[GGA-PBEsol] BeCu2I4 (I-42m): volume per atom = 28.6 Å³/atom
[GGA-PBEsol] MnSc2TeO8 (Cmmm), spins alternating (110) planes: max. atomic spin moment m_s = 2.721 μ_B, median optical transition energy E_med = 5.495 eV, energy difference ΔE with respect to the ferromagnetically initialised state = -6.87 meV per Mn atom
[MS-PBEl] NpBi (Fm-3m): max. atomic spin moment m_s = 3.831 μ_B [measured: ordered moment 2.42 μB (for Np)]
[GAM] Zn2Pd5Mg (I4/mmm): formation energy = -0.54 eV atom⁻¹
[HSE06] In5Hf4Zn (P4/mmm): density of states N(E) averaged over approximately E_F ± 0.2 eV = 0.419 states/eV per atom
[r²SCAN] Sc4S3 (Cmmm), -4.5% biaxial strain in the (001) plane: density of states N(E) averaged over approximately E_F ± 0.2 eV = 0.448 states/eV per atom, energy difference ΔE with respect to the unstrained lattice = 48.60 meV atom⁻¹, average in-plane normal stress (+ tensile, − compressive) = -9.495 GPa
[SevenNet-l3i5 (machine-learned potential)] Cu3SbS4 (Amm2), Imm2 order (remark: doubtful: a label or description may not fit the structure that was computed): energy difference ΔE with respect to the P-43m ordered configuration = 55.26 meV atom⁻¹
[rev-vdW-DF2] LiLa2TaO6 (P21/c), +3.6% shear strain between [100] and [010]: theoretical E_gap = 3.97 eV
[r²SCAN] MnFeCo16 (C2/m): magnetization M = 1.98 μB/atom
[HSE06] PtIrRaO6 (P-31c) (remark: doubtful: the run may have ended in a false, metastable or unconverged electronic or spin state): magnetization M = 0.11 μB/atom
[PET-MAD-S 1.6 (machine-learned potential)] B19 TiPt (Pmma): volume per atom = 15.4 Å³/atom [measured: TiPt (Pm-3m): volume 16.26 Å³/atom (diffraction)]
[PET-MAD-S 1.6 (machine-learned potential)] Rh5Sn3 (Cmmm), -1.2% biaxial strain in the (001) plane: energy difference ΔE with respect to the unstrained lattice = 3.064 meV atom⁻¹, average in-plane normal stress (+ tensile, − compressive) = -2.611 GPa
[PBEsol0] C8H6O4 (P-1), at 2 GPa: theoretical direct band gap = 4.281 eV
[PET-OMAD-S (machine-learned potential)] Ge4SeTe3 (Cm): shear modulus (VRH average) = 26.33 GPa, VRH Young's modulus = 65.18 GPa, polycrystalline Poisson's ratio ν (Hill average) = 0.238, isotropic aggregate V_P = 3.508 km s⁻¹, polycrystalline transverse sound velocity = 2.058 km s⁻¹, Debye temperature from elastic constants = 231.9 K
[GGA-PBEsol] Al8Mo4U (I4/mmm): magnetization M = 0.11 μB/atom
[GGA-PBEsol] lead orthogermanate (Pnma), on the lattice of Pb2SiO4: hole effective mass m_h* harmonically averaged over directions = 1.086 m₀
[GGA-PBEsol] diiron silicide (P-3m1): a-axis lattice constant = 3.885 Å, cell length c = 4.777 Å, mass density = 7.435 g/cm3, avg. NN distance r_NN = 2.360 Å, shortest Fe nearest-neighbour distance = 2.345 Å, d_max from Fe to its first coordination shell = 2.401 Å [measured: a = 4.052 Å (hexagonal); Fe2Si (phase not stated): density 7 g/cm³]
[r²SCAN] Co4YNaO8 (F-43m): formation energy = -1.80 eV atom⁻¹
[r²SCAN] WVZr (Imma): density of states N(E) averaged over approximately E_F ± 0.2 eV = 1.198 states/eV per atom
[SevenNet-0 (machine-learned potential)] mercury tetraborate (Cmcm): volume per atom = 8.6 Å³/atom
[r2SCAN+D3(BJ)] C5Cl2BrI2N (P21/c): volume per atom = 22.3 Å³/atom
[MN15-L] InSbSSe2 (P3m1): theoretical direct band gap = 0.777 eV
[LDA] Mo2Se3Te (P3m1) (remark: doubtful: it includes the strain energy of another functional's geometry): formation energy = -0.59 eV atom⁻¹
[PET-OMAD-S (machine-learned potential)] diindium selenide (C2/m), +1.2% biaxial strain in the (100) plane: volume per atom = 26.3 Å³/atom
[SCAN+rVV10] LiPdSr2As2 (Pmmn): density of states N(E) averaged over approximately E_F ± 0.4 eV = 0.286 states/eV per atom
[PET-OMat-S (machine-learned potential)] Cr2TaNbC4 (Cmmm): volume per atom = 10.3 Å³/atom
[PET-OMat-S (machine-learned potential)] Rh8Nb (I4/mmm): B_0 = 236 GPa
[PET-OMat-S (machine-learned potential)] AlGaS2Se (Cm): B_0 = 26 GPa
[PET-OMat-S (machine-learned potential)] Cu4IrNb (F-43m) (remark: without LO-TO splitting): ω_max(Γ) = 380 cm-1
[r2SCAN+SOC] NbTi2Hf2N5 (R-3m): density of states N(E) averaged over approximately E_F ± 0.2 eV = 0.345 states/eV per atom
[r2SCAN+D3(BJ)] 1T-silicon ditelluride, +3% uniaxial strain along [11-20]: average strain perpendicular to the loading direction = -1.105 %
[GGA-PBEsol] SnDyO (P4/nmm) (remark: not the ground state): density of states N(E) averaged over approximately E_F ± 0.2 eV = 2.469 states/eV per atom, spin polarisation near the Fermi level = -88.55 %, max. atomic spin moment m_s = 4.708 μ_B